First-principles data

At the r²SCAN+U level, Fr2KCeF6 [Fm-3m] shows a volume per atom of 22.9 Å³/atom. According to r²SCAN, Ba2TeO5 [C2/c, #15] has a volume per atom of 16.0 Å³/atom. At the r²SCAN level, Ni2PdTe4 [Fd-3m, #227] shows a volume per atom of 23.0 Å³/atom. According to r²SCAN+U, Ba4U3O10 [C2, #5] has a volume per atom of 18.4 Å³/atom. According to r²SCAN+rVV10, Cs2LiGdAt6 [Fm-3m] has a volume per atom of 45.7 Å³/atom. At the r²SCAN+rVV10 level, CsDyCdSe3 [Cmcm, #63] shows a volume per atom of 30.9 Å³/atom. Experimentally, CsDyCdSe3 (Cmcm) has a volume of 31.00 Å³/atom (153 K, diffraction). According to r²SCAN, TiNb2V2B6 [Cmmm, #65] has a volume per atom of 9.8 Å³/atom. At the r²SCAN+rVV10 level, Co2Ta4Se13 [C2/m, #12] shows a volume per atom of 21.9 Å³/atom.